Computed values

Within DFT-PBE, PbCdSeTe in R3m (-1% biaxial strain in the (0001) plane) is found to have an energy relative to the unstrained cell of 1.349 meV/atom and a mean in-plane stress, positive in tension of -0.702 GPa.
Within DFT-PBE, a freestanding sheet of Ge2BiSb3Te8 (in-plane ε_xx = ε_yy = +2.25%) (remark: doubtful) is found to have an ionization potential of 4.70 eV.
CaSnO3 in Pm-3m (on the lattice of CaTiO3) was studied in DFT (LDA), where its computed band gap equals 3.48 eV. In the lab, unstrained CaSnO3 (orthorhombic perovskite, Pnma) shows a band gap of 4.4 eV.
Within DFT-PBE, Ni17SmTb in R3m is found to have a volume of 12.6 Å³ per atom.
Within rSCAN, cubic cesium lead bromide (under uniaxial strain of +2.4% in the [110] direction) is found to have a hole mass (harmonic mean over directions) of 0.199 m_e. Experimentally, unstrained CsPbBr3 (Pnma) has a hole mass of 0.24 m_e (single crystal, angle-resolved photoelectron spectroscopy).
rocksalt cadmium sulphide was studied in DFT-HSE06, where its computed smallest direct gap equals 2.797 eV. Experimentally, CdS (P63mc) has a band gap of 2.45 eV (298 K).
matlockite (PbFCl) in P4/nmm (-1.5% biaxial strain in the (001) plane) was studied in DFT-PBEsol, where its strain normal to the (001) plane equals 1.997 %.
In2AsP in P2_1/m was studied in PET-MAD-S 1.6 (machine-learned potential), where its energy of formation equals -0.26 eV per atom.
Within DFT-r2SCAN, B2 ruthenium monosilicide (remark: without LO-TO splitting) is found to have a top optical phonon of 234 cm⁻¹.
Zr3HfO8 in I-42m (under uniaxial strain of +1% in the [001] direction) was studied in DFT-PBE, where its lattice constant a equals 5.106 Å, its lattice constant c equals 10.64 Å, its density equals 6.944 g/cm³, its mean distance to the nearest neighbour equals 2.068 Å, its shortest distance from Hf to its first shell of neighbours equals 2.058 Å and its longest distance from Hf to its first shell of neighbours equals 2.058 Å.
Zn4SSeTe2 in Cm was studied in DFT-PBEsol, where its density equals 5.365 g/cm³, its mean distance to the nearest neighbour equals 2.429 Å, its lattice constant a equals 13.58 Å, its lattice constant b equals 4.095 Å, its lattice constant c equals 7.095 Å and its β of the conventional cell equals 100.0 °.
Within PET-OMat-S (machine-learned potential), GaLi in Fd-3m (remark: without LO-TO splitting) is found to have a top optical phonon of 348 cm⁻¹.